crystal; space group; system; method; remark; result; measured
rhombohedral Cu₃P₂O₈; R3; neutral O-site vacancy (V(O)) (2-fold site), supercell size: 26 atoms; DFT (r2SCAN); not the ground state; "net spin moment of the cell 6 μB; largest spin moment on one atom 0.700 μB"; -
trigonal Ta₃Nb₂Mo₂P₇; P3m1; neutral P-site vacancy (V(P)) (site 6 of 7), supercell size: 42 atoms; DFT (r2SCAN); -; density of states within about 0.4 eV of the Fermi level 0.420 states/eV per atom; -
tetragonal LaZnPO (1 0 0) surface; P4/nmm; 12.0 Å slab; N12-SX; -; electron affinity 2.10 eV; -
orthorhombic CuGeO₃; Pmma; -; r2SCAN+rVV10; not the ground state; "lattice constant a 8.185 Å; lattice constant b 2.939 Å; lattice constant c 4.843 Å"; a = 8.5, b = 2.93, c = 4.8 Å (diffraction, on the paper's own axes)
Ga4BP4Sb; R3m; (11-20) surface, 5.7 Å film; DFT (r2SCAN); -; density of states within about 0.2 eV of the Fermi level 0.117 states/eV per atom; -
SnGeO2; P4/nmm; neutral Ge interstitial, 32-atom cell; optB88-vdW; -; calculated gap between filled and empty levels 0.000 eV; -
tetragonal ScZrN₂; P4/mmm; -; optB86b-vdW; -; density of states within about 0.4 eV of the Fermi level 0.229 states/eV per atom; -
Ca2Pb4Te3Se3; Pmmm; -; PET-OMat-S (machine-learned potential); -; volume 32.0 Å³ per atom; -
triclinic RbLiSnBr₃Cl₃; P1; -; SevenNet-l3i5+D3(BJ) (machine-learned potential); -; formation energy -1.44 eV per atom; -
monoclinic GeBiSbTe₄; C2/m; 2D form, 2-layer-thick film; r2SCAN+rVV10; -; electron effective mass 0.10 electron masses; -
orthorhombic Pb₅Se₄Te (1 0 0) surface; Immm; 8.7 Å slab; hybrid DFT (HSE06); -; calculated smallest direct gap 1.397 eV; -
trigonal Mn₂Rh₃Sb (101̄0) surface; P3̄m1; 11.3 Å slab; HSEsol; -; magnetic moment 1.59 μB per atom; -
tetragonal K₂AuBr₅; I4mm; -; hybrid DFT (HSE06); doubtful; electron effective mass 0.59 electron masses; -
rhombohedral Ga₄AlP₃As₂ (112̄0) surface; R3m; 5.9 Å slab; MACE-MPA-0 (machine-learned potential); -; surface energy 0.68 J/m²; -
orthorhombic LaGaOSe₂; Pca2₁; neutral O-site vacancy (V(O)), 40-site supercell, all Δμ = 0 relative to the elemental phases; DFT (PBEsol); -; formation energy 5.30 eV; -
Mn2Ga5; P4/mbm; (100) surface, 4.3 Å film; hybrid DFT (HSE06); -; calculated band gap 0.00 eV; -
monoclinic MgHfTi₂O₇; C2; neutral Ti-site vacancy (V(Ti)), supercell size: 33 atoms; r2SCAN+rVV10; -; "net spin moment of the cell 4 μB; largest spin moment on one atom 0.927 μB"; -
orthorhombic LaIr₂SnSb; Cmme; Ge incorporated on the Sn sublattice (Ge(Sn)), 1 out of 6; PET-OMAD-S (machine-learned potential); -; substitution energy -0.25 eV; -
trigonal BeZn₂SeTe₂ (112̄0) surface; P3m1; 4.1 Å slab; hybrid DFT (HSE06); -; electron affinity 2.63 eV; -
hexagonal Mg₄Pt₂GaSi; P6̄m2; -; DFT (r2SCAN); -; "lattice constant a 4.313 Å; lattice constant c 8.575 Å; density 7.034 g/cm³; mean distance to the nearest neighbour 2.657 Å; shortest distance between two atoms 2.490 Å"; -
monoclinic Hf₂NbSnS₈; P2/m; -; r2SCAN+D3(BJ); -; density of states within about 0.4 eV of the Fermi level 0.261 states/eV per atom; -
tetragonal Fe₅Al₃B₂; P4/mbm; -; r2SCAN+rVV10; -; "density of states within about 0.4 eV of the Fermi level 0.620 states/eV per atom; spin polarisation near the Fermi level -31.62 %; largest spin moment on one atom 1.653 μB"; -
orthorhombic Ta₂MoN₃; Pmc2₁; -; HISS; -; density of states within about 0.4 eV of the Fermi level 0.327 states/eV per atom; -
TiNbZnSn; Pmmm; neutral Sn-on-Ti antisite, 32-atom cell, from the pure elements; DFT (r2SCAN); -; formation energy 1.85 eV; -